InAlO3 (Cm), -2.25% uniaxial strain along [001], other dimensions held by PW91 → mean electron effective mass 0.26 m_e
monoclinic PtNi3GeSi3 (Pm), -1.5% uniaxial strain along [001] by DFT-PBE → density of states within about 0.2 eV of the Fermi level 0.311 states/eV per atom, energy relative to the unstrained cell 1.238 meV/atom, uniaxial stress, positive in tension -2.089 GPa
rhombohedral In4PAs3 (R3m), at 4 GPa by LAK → calculated band gap 1.15 eV
trigonal Al2B2N3Sb (P3m1), at 20 GPa by PET-OMAD-S (machine-learned potential) → volume 10.1 Å³/atom
tetragonal In2PAs (P-4m2), -1% uniaxial strain along [001] by DFT (LDA) → lowest optical phonon at the zone centre (negative if imaginary) 56.15 cm⁻¹
pyrite-type OsS2 (Pa-3) by BLYP (remark: without LO-TO splitting) → highest zone-center phonon frequency 418 cm-1
trigonal Zn6S3SeTe2 (P3m1) by PET-OMat-S (machine-learned potential) → volume 23.7 Å³/atom
B20 ruthenium monosilicide by RPBE → volume 13.4 Å³/atom
W2MoS6, isolated sheet, +2.4% uniaxial strain in its plane, at right angles to a shortest lattice vector by HSE06@PBE → electron affinity 3.67 eV
β-NaFeO2-type zinc germanium nitride by DFT (LDA) → calculated smallest direct gap 1.720 eV; vs experiment: band gap 3.3 eV (orthorhombic)
tetragonal In4SbAs2P (P-42m), -2% biaxial strain in the (110) plane by GFN1-xTB (tight binding) → volume 27.4 Å³/atom
trigonal MgZn5O6 (P3m1), +0.8% biaxial strain in the (10-10) plane by MACE-MPA-0+D3(BJ) (machine-learned potential) → energy relative to the unstrained cell 0.867 meV/atom, mean in-plane stress, positive in tension 1.433 GPa
monoclinic SnGeSe2 (P2_1/m) by rev-vdW-DF2 → hole mass (harmonic mean over directions) 0.243 m_e
Y4GaAlAs6 (P3m1) by MACE-MPA-0 (machine-learned potential) → formation energy -0.75 eV/atom
Sb2SeTe2, isolated sheet, +3.6% biaxial strain in its plane by DFT-PBEsol → calculated smallest direct gap 0.794 eV
chalcopyrite ZnGeAs2 (I-42d) by BLYP (remark: without LO-TO splitting) → highest zone-center phonon frequency 243 cm-1; vs experiment: highest zone-centre phonon 276 cm⁻¹ (room-temperature micro-Raman)
trigonal Ti2CrN3 (P-3m1), +4.5% shear strain between [1-100] and [0001] by DFT-r2SCAN → mean distance to the nearest neighbour 2.077 Å, shortest distance from Ti to its first shell of neighbours 2.090 Å, longest distance from Ti to its first shell of neighbours 2.198 Å
CaMgTe2Se8 (I-4), at 2 GPa by DFT-PBEsol → volume 24.8 Å³/atom
rhombohedral CdB2ZrO6 (R-3), +2% biaxial strain in the (0001) plane, other dimensions held by rVV10 → hole mass (harmonic mean over directions) 1.305 m_e
CdHgI4, sheet by DFT-PBE → calculated smallest direct gap 1.504 eV
orthorhombic TaTiSi2 (Cmmm), +0.8% biaxial strain in the (010) plane by PET-OMAD-S (machine-learned potential) (remark: without LO-TO splitting) → highest zone-center phonon frequency 373 cm-1
trigonal TiPt3SSe7 (P3m1) by PBE+D3(BJ) → density of states within about 0.4 eV of the Fermi level 0.294 states/eV per atom, spin polarisation near the Fermi level 10.43 %, largest spin moment on one atom 0.122 μB
Co2Pd (P-3m1), -0.75% biaxial strain in the (0001) plane by MACE-MPA-0 (machine-learned potential) → energy relative to the unstrained cell 1.826 meV/atom, mean in-plane stress, positive in tension -3.154 GPa
hexagonal Pd2BiSn (P-6m2) by DFT-PBE → bulk modulus 94 GPa